PET-MAD-S 1.6+D3(BJ) (machine-learned potential) predicts that MgO (space group Pm-3n) has an atomic volume of 14.3 Å³/atom. In experiments on MgO (Fm-3m), the volume is 9.31 Å³/atom (296 K, diffraction).
PBEsol+D3(BJ) gives CdMgTe2 (space group P3m1) an E_f of -0.47 eV atom⁻¹.